Simulation summary

calcite-type cadmium(II) carbonate, under an applied pressure of 1.5 GPa | r²SCAN | lattice constant a: 4.954 Å | lattice constant c: 16.11 Å | density: 5.017 g/cm³ | mean distance to the nearest neighbour: 1.490 Å | shortest distance from Cd to its first shell of neighbours: 2.293 Å | longest distance from Cd to its first shell of neighbours: 2.293 Å [experimental value: CdCO3 (R-3c) at ambient pressure: a = 4.92, c = 16.295 Å (powder XRD); CdCO3 (otavite, R-3c) at ambient pressure: density = 5 g/cm³]
BaCaZn [P4/nmm, no. 129] | r²SCAN | lattice constant a: 3.917 Å | lattice constant c: 14.19 Å | density: 3.703 g/cm³ | mean distance to the nearest neighbour: 3.285 Å
w-boron nitride, under biaxial strain of -0.5% in the (11-20) plane | r²SCAN | lattice constant a: 2.538 Å | lattice constant c: 4.191 Å | density: 3.516 g/cm³ | mean distance to the nearest neighbour: 1.555 Å | shortest distance from N to its first shell of neighbours: 1.555 Å | longest distance from N to its first shell of neighbours: 1.570 Å [experimental value: unstrained BN (wurtzite, P63mc): a = 2.54 Å (powder, X-ray diffraction), density = 3.487 g/cm³]
B1 cadmium(II) selenide, under an applied pressure of 0.5 GPa | r²SCAN | lattice constant a: 5.678 Å | density: 6.946 g/cm³ | mean distance to the nearest neighbour: 2.839 Å | shortest distance from Se to its first shell of neighbours: 2.839 Å | longest distance from Se to its first shell of neighbours: 2.839 Å | change in volume: -0.711 % [experimental value: CdSe (hexagonal, P63mc) at ambient pressure: density = 5.672 g/cm³ (single crystal)]
BaHgSe₂ [Amm2, no. 38] | r²SCAN | lattice constant a: 4.400 Å | lattice constant b: 11.67 Å | lattice constant c: 9.929 Å | density: 6.458 g/cm³ | mean distance to the nearest neighbour: 2.739 Å | shortest distance from Se to its first shell of neighbours: 2.482 Å
ScZnAlO₄ [R3m, no. 160] | r²SCAN | lattice constant a: 3.221 Å | lattice constant c: 25.31 Å | density: 4.409 g/cm³ | mean distance to the nearest neighbour: 1.927 Å | shortest distance from O to its first shell of neighbours: 1.860 Å | longest distance from O to its first shell of neighbours: 2.134 Å
In₂Al₄P₅Sb [P3m1, no. 156] | r²SCAN | lattice constant a: 4.053 Å | lattice constant c: 19.90 Å | density: 3.603 g/cm³ | mean distance to the nearest neighbour: 2.423 Å
Ge₇Si₃ [R3m, no. 160] | PBEsol | lattice constant a: 3.957 Å | lattice constant c: 48.39 Å | density: 4.500 g/cm³ | mean distance to the nearest neighbour: 2.405 Å
Cd₃ZnS₃Se [P3m1, no. 156] | r²SCAN | lattice constant a: 4.102 Å | lattice constant c: 13.56 Å | density: 4.854 g/cm³ | mean distance to the nearest neighbour: 2.482 Å
V₄Pt [R-3m, no. 166] | r²SCAN | lattice constant a: 4.231 Å | lattice constant c: 13.03 Å | density: 9.833 g/cm³ | mean distance to the nearest neighbour: 2.515 Å
MgZn₄S₃Se₂ [R3m, no. 160] | PBEsol | lattice constant a: 3.904 Å | lattice constant c: 47.97 Å | density: 4.247 g/cm³ | mean distance to the nearest neighbour: 2.367 Å | shortest distance from Mg to its first shell of neighbours: 2.410 Å | longest distance from Mg to its first shell of neighbours: 2.454 Å
KRhF₆ [R-3, no. 148] | r²SCAN | lattice constant a: 7.410 Å | lattice constant c: 7.229 Å | density: 3.709 g/cm³ | mean distance to the nearest neighbour: 1.989 Å [experimental value: a = 7.46 Å (powder XRD)]
Mn₂Co₃Al [Cmmm, no. 65], under biaxial strain of +0.75% in the (100) plane | r²SCAN | lattice constant a: 3.977 Å | lattice constant b: 12.08 Å | lattice constant c: 2.877 Å | density: 7.536 g/cm³ | mean distance to the nearest neighbour: 2.454 Å | shortest distance from Al to its first shell of neighbours: 2.454 Å
Ag2Sc2S3Se [C2], -1% biaxial strain in the (001) plane | r²SCAN | lattice constant a: 12.94 Å | lattice constant b: 5.803 Å | lattice constant c: 5.903 Å | density: 4.013 g/cm³ | mean distance to the nearest neighbour: 2.485 Å | shortest distance from Se to its first shell of neighbours: 2.563 Å
InAl2P3 [I-4m2], -1% biaxial strain in the (001) plane | r²SCAN | lattice constant a: 3.925 Å | lattice constant c: 17.03 Å | density: 3.313 g/cm³ | mean distance to the nearest neighbour: 2.396 Å | shortest distance from Al to its first shell of neighbours: 2.368 Å | longest distance from Al to its first shell of neighbours: 2.382 Å
LaBiRuAlO₆ [R3, no. 146], under an applied pressure of 12 GPa | r²SCAN | lattice constant a: 5.500 Å | lattice constant c: 12.63 Å | density: 8.609 g/cm³ | mean distance to the nearest neighbour: 1.985 Å | change in volume: -5.650 %
H2Pb2SOI2 [Cm] | r²SCAN+rVV10 | lattice constant a: 13.88 Å | lattice constant b: 4.232 Å | lattice constant c: 8.126 Å | density: 6.065 g/cm³ | mean distance to the nearest neighbour: 1.950 Å | β of the conventional cell: 124.5 °
Li₇TaO₆ [R3, no. 146], under biaxial strain of -2.4% in the (0001) plane | r²SCAN | lattice constant a: 5.384 Å | lattice constant c: 14.82 Å | density: 4.359 g/cm³ | mean distance to the nearest neighbour: 1.880 Å | shortest distance from Ta to its first shell of neighbours: 1.983 Å | longest distance from Ta to its first shell of neighbours: 2.018 Å
La₄O₄TeS [Cmmm, no. 65] | r²SCAN | lattice constant a: 5.737 Å | lattice constant b: 12.91 Å | lattice constant c: 5.737 Å | density: 6.091 g/cm³ | mean distance to the nearest neighbour: 2.596 Å | shortest distance from La to its first shell of neighbours: 2.371 Å
Ga5PAsSb3 [R3m] | r²SCAN | lattice constant a: 4.184 Å | lattice constant c: 51.20 Å | density: 5.262 g/cm³ | mean distance to the nearest neighbour: 2.505 Å | shortest distance from P to its first shell of neighbours: 2.360 Å | longest distance from P to its first shell of neighbours: 2.508 Å
KNaAg₂Te₂ [P-3m1, no. 164] | r²SCAN | lattice constant a: 4.778 Å | lattice constant c: 8.681 Å | density: 5.157 g/cm³ | mean distance to the nearest neighbour: 2.994 Å
potassium tantalum oxide (KTaO₃) [Cmmm, no. 65] | HSE06 | lattice constant a: 5.856 Å | lattice constant b: 11.61 Å | lattice constant c: 3.938 Å | density: 6.649 g/cm³ | mean distance to the nearest neighbour: 2.129 Å [experimental value: KTaO3 (cubic perovskite, Pm-3m): density = 7.022 g/cm³ (calculated from crystal structure)]
Zr₄C₂SbS [P-6m2, no. 187] | r²SCAN | lattice constant a: 3.439 Å | lattice constant c: 13.10 Å | density: 6.718 g/cm³ | mean distance to the nearest neighbour: 2.463 Å
Ir5Pt [Cmmm], +1% biaxial strain in the (001) plane | r²SCAN | lattice constant a: 3.894 Å | lattice constant b: 11.73 Å | lattice constant c: 3.823 Å | density: 22.00 g/cm³ | mean distance to the nearest neighbour: 2.696 Å | shortest distance from Ir to its first shell of neighbours: 2.680 Å